Calculated properties

1. Bi3SbO7 in P-1, (110) surface: r2SCAN E_vac − E_CBM (semilocal DFT) 1.98 eV, E_vac − E_VBM (semilocal DFT) 4.82 eV
2. B₂NiO₆Zr(011̄2) surface in R3̄, rhombohedral, against: GaAs: band alignment (HSE06, as a correction to r2SCAN+U) (remark: about 1.2 eV more on a face of like energy) limiting band-offset barrier for carriers from GaAs at the most stable face (HSE06) 0.34 eV
3. AuF₄₈In₈Sc₇ in R3̄, rhombohedral: r2SCAN volume per atom 15 Å3/atom
4. GaHf₂In₄ in P4/mbm, tetragonal: r2SCAN volume per atom 22 Å3/atom
5. AgGaP₂Se₆ in Pbca, orthorhombic: HSE06 calculated Eg (direct) 2.49 eV, calculated Eg (with SOC) 2.48 eV; vs experiment: band gap 2.6 eV (α, orthorhombic)
6. HfIn₃Rh₄ in I4/mmm, tetragonal: r2SCAN+rVV10 calculated band gap Eg 0.0 eV
7. wurtzite InSb in P6₃mc, hexagonal, start: HSE06: GW (G0W0@HSE06) calculated band gap Eg 0.4 eV; vs experiment: InSb (ZnS type, F-43m): band gap 0.17 eV (298 K)
8. Ni₂Rh in Immm, orthorhombic: r2SCAN total magnetic moment per atom 0.9 Bohr magnetons per atom
9. pyroxene-type BiGaO₃: HSE06 calculated Eg (direct) 3.17 eV
10. Bi2GeSe4 in R3m: vdW-DF-cx total magnetic moment per atom 0.0 Bohr magnetons per atom
11. Heusler Au₂CeIn(211) surface: PBEsol specific surface energy 1.1 J/m^2
12. Hf₂La₂O₇ in P2₁, monoclinic: HSE06 volume per atom 14 Å3/atom
13. CaSnGeO5 in C2/c: r2SCAN heat of formation -2.3 eV/atom
14. KNaCl2 in R-3m: r2SCAN volume per atom 26 Å3/atom
15. LaMgNi2Ge2 in P-3m1, (01-12) surface: r2SCAN adsorption energy of the undissociated NH₃ molecule with the r²SCAN meta-GGA -0.99 eV
16. Cu₄RbS₃ in P4/mmm, tetragonal: r2SCAN volume per atom 18 Å3/atom
17. Mg₃O₄V in P2/c, monoclinic: r2SCAN+U ρ 4.11 g/cm^3, signed distance to the hull of all other phases (positive above) 4 meV atom⁻¹
18. Al₂MnRh in P4/mmm, tetragonal: r2SCAN lowest E_f (antisite pair) 0.22 eV
19. HgO₄W in C2/c, monoclinic: r2SCAN+rVV10 calculated band gap Eg 2.6 eV
20. C₂SiY₄(130) surface in Cmcm, orthorhombic: r2SCAN+rVV10 vacuum work function 3.3 eV
21. Ag₃Cd in I4/mmm, tetragonal: r2SCAN calculated band gap Eg 0.0 eV
22. CCr₂ in Pnnm, orthorhombic: r2SCAN ρ 6.06 g/cm^3, signed distance to the hull of all other phases (positive above) 13 meV atom⁻¹, crystal binding energy relative to isolated atoms 4.85 eV/atom, density of states at the Fermi energy 0.30 per eV per atom
23. C₆TaTi₅ in C2/m, monoclinic: r2SCAN modulus of rigidity (G) 209 GPa, elastic modulus (E) 501 GPa
24. Ga₂Se₃ in R3̄m, rhombohedral: r2SCAN+D4 ρ 5.73 g/cm^3, signed distance to the hull of all other phases (positive above) 169 meV atom⁻¹
25. O₃Rb₂Sn in Cmcm, orthorhombic: r2SCAN total magnetic moment per atom 0.0 Bohr magnetons per atom
26. CF₅NOS(011̄) surface in P1̄, triclinic: r2SCAN+rVV10 specific surface energy 0.1 J/m^2
27. La₃OTi(211) surface in Pm3̄m, cubic: PBEsol specific surface energy 1.1 J/m^2
28. wurtzite-derived Mg₂N₃P: r2SCAN volume per atom 11 Å3/atom; vs experiment: volume 10.87 Å³/atom (diffraction)
29. Ge₁₇N₁₈RhZr₃₆ in P6̄m2, hexagonal: r2SCAN heat of formation -1.3 eV/atom
30. Ga₃Mg₂Mn(110) surface in Cmcm, orthorhombic: RPBE ΔE_N (RPBE) 0.02 eV
31. BiCdO3 in R3: HSE06 calculated band gap Eg 1.8 eV
32. Mo₃O₈Zn₂ in P6₃mc, hexagonal, Fe_Mo: the study of a defect (r2SCAN, against HSE06's band edges) defect formation energy E_f (EF at midgap, most favorable chemical potentials) 1.03 eV